wurtzite CdTe (P63mc) by PW91 → volume 35.7 Å³/atom; vs experiment: CdTe (F-43m): volume = 34.01 Å³/atom (diffraction)
SiGe3C4 (P-43m), +2% uniaxial strain along [001] by PBEsol → mass density 5.267 g/cm³, average nearest-neighbor distance 1.933 Å, shortest bond length from C to its first coordination sphere 1.906 Å, distance from carbon to the furthest atom in its first coordination sphere 1.979 Å, mean transverse strain ε_trans -0.495 %
W2MoO9 (Cmmm), biaxially strained by +2% in the (001) plane, cell otherwise fixed by PET-MAD-S 1.6 (machine-learned potential) → strain energy per atom 15.56 meV per atom, average in-plane stress (σxx + σyy)/2 (tensile > 0) 8.090 GPa
AlGaCO (R3m), under an applied pressure of 20 GPa by PBEsol → lowest optical-branch frequency at the BZ center (negative for an imaginary mode) 141.3 cm^-1
Ga3AlP2As2 (Pmm2), +2% [001] uniaxial strain by PET-OMat-S (machine-learned potential) → strain energy per atom 2.280 meV per atom, uniaxial normal stress (compression negative) 1.666 GPa
MgZn2O3 (P3m1), P3m1 order with 33% unlike pairs by PBEsol (remark: doubtful: it includes the strain energy of another functional's geometry) → energy relative to the P63mc ordering -0.282 meV per atom
WNbSe4 (P-6m2) by PBE → D(E) averaged from about 0.2 eV below to about 0.2 eV above EF 0.460 states/eV per atom
Cu3Au-type MnNi3 by LDA (remark: doubtful) → average Fermi velocity 1.951 10⁵ m/s